First-principles data

FeGeSi (space group Cmmm, orthorhombic); r2SCAN meta-GGA; net magnetic moment: 0.4 μB/atom
Ba2SrTi3O9 (space group Pm, monoclinic), +1.2% (001) biaxial strain; DFT (PBEsol) (remark: doubtful); hole mass (harmonic mean over directions): 1.174 m_e
Ge9Si (space group I-4m2); Tersoff (force field); volume: 22 Å³/atom
RuRe4 (space group I4/mmm, tetragonal), at 3 GPa; DFT (PBE); lattice constant a: 2.743 Å; lattice constant c: 19.44 Å; density: 19.21 g/cm³; mean distance to the nearest neighbour: 2.727 Å
TiSiO4 (space group Cmmm, orthorhombic), +1.5% biaxial strain in (010), no Poisson relaxation; rigid-ion Morse (force field); energy relative to the unstrained cell: 9.066 meV/atom; mean in-plane stress, positive in tension: 9.965 GPa
Ti4S7Se (space group R3m, rhombohedral); DFT (PBEsol); volume: 19 Å³/atom
GeSb2S4 (space group R3m, rhombohedral); rVV10; lowest optical phonon at the zone centre (negative if imaginary): 40.50 cm⁻¹
wurtzite CdTe (space group P63mc), -1% biaxial strain in the (11-20) plane; bond-order (force field); energy relative to the unstrained cell: 1.336 meV/atom; mean in-plane stress, positive in tension: -0.624 GPa
YSc4N5 (space group R-3m, rhombohedral); PET-OMAD-S (machine-learned potential); volume: 12 Å³/atom
La2MgSnO6 (space group P4/mmm); MACE-MPA-0 (machine-learned potential); volume: 13 Å³/atom
orthorhombic tridymite (SiO2) (space group C222_1, orthorhombic), +2% [010] uniaxial strain; PET-OMat-S (machine-learned potential); energy relative to the unstrained cell: 1.286 meV/atom; uniaxial stress, positive in tension: 1.284 GPa
Mo3ReS8 (space group Pmm2, orthorhombic), +1.5% [100] uniaxial strain; PBE+D3(BJ); longest distance from Mo to its first shell of neighbours: 2.432 Å; mean transverse strain: -0.338 %
GeSb2Te4 (space group R-3m, rhombohedral), uniaxial [1-100] strain of +2%, laterally clamped; DFT (PBEsol); energy relative to the unstrained cell: 2.487 meV/atom; uniaxial stress, positive in tension: 1.337 GPa
In4P2AsSb (space group R3m, rhombohedral); DFT (PBE); volume: 30 Å³/atom
SnSiO4 (space group C2221); optB88-vdW (remark: doubtful: it includes the strain energy of another functional's geometry); formation energy: -2.1 eV/atom
Na6S5O (space group P3, trigonal); DFT (PBEsol); lowest optical phonon at the zone centre (negative if imaginary): 53.36 cm⁻¹
hexagonal perovskite CsMgCl3; PBE0@PBE; calculated smallest direct gap: 7.207 eV; vs observed: band gap 8.5 eV
Cu, +1.6% (001) biaxial strain; DFT (PBE) (remark: doubtful); mean in-plane stress, positive in tension: 1.173 GPa
Li2Be2CTe (space group P4mm, tetragonal), at 15 GPa; PW91; calculated band gap: 0.0 eV
LaScAl2O6 (space group R32, rhombohedral); DFT (PBE); hole mass (harmonic mean over directions): 0.994 m_e
Cu2IrGa (space group Fm-3m), on the lattice of Cu2CoGa; DFT (PBE); density of states within about 0.2 eV of the Fermi level: 0.407 states/eV per atom; mean Fermi velocity: 7.331 10⁵ m/s
SrCu2As2 (space group P-3m1), +2.4% biaxial strain in the (0001) plane; r2SCAN meta-GGA; strain normal to the (0001) plane: -3.274 %
Cd2Zn2Se3Te (space group Pm, monoclinic); PBE+U; hole mass (harmonic mean over directions): 0.235 m_e
WMo2 (space group P-3m1, trigonal), +3.6% biaxial strain in (0001), no Poisson relaxation; PET-OMat-S (machine-learned potential); energy relative to the unstrained cell: 69.98 meV/atom; mean in-plane stress, positive in tension: 18.07 GPa
tetragonal BaO2 (space group I4/mmm); DFT (PBEsol); static dielectric constant: 16; vs observed: static permittivity 10.7 (C11, at 2 MHz)
ZnGeSe2 (space group R-3m, rhombohedral); SCAN; density of states within about 0.2 eV of the Fermi level: 0.117 states/eV per atom
CdAl2Se4 (space group Fd-3m); DFT (PBE) (remark: without LO-TO splitting); highest zone-center phonon frequency: 354 cm-1
InScGaAlO6 (space group R3, rhombohedral), -0.75% [0001] uniaxial strain; DFT (PBEsol); energy relative to the unstrained cell: 0.518 meV/atom; uniaxial stress, positive in tension: -1.833 GPa
Si4C3Ge (space group P3m1, trigonal), at 1.5 GPa; rev-vdW-DF2; density of states within about 0.2 eV of the Fermi level: 0.220 states/eV per atom
BaSrZrTiO6 (space group F-43m), +2% biaxial strain in the (001) plane, other dimensions held; B3LYP; calculated smallest direct gap: 4.061 eV
GeSi6C7 (space group R3m, rhombohedral), at 3 GPa; rev-vdW-DF2; lattice constant a: 2.822 Å; lattice constant c: 66.11 Å; density: 3.554 g/cm³; mean distance to the nearest neighbour: 1.779 Å; shortest distance from Si to its first shell of neighbours: 1.784 Å; longest distance from Si to its first shell of neighbours: 2.373 Å
SnSiGe2 (space group I-42d, tetragonal), -1% (001) biaxial strain; GFN1-xTB (tight binding); volume: 25 Å³/atom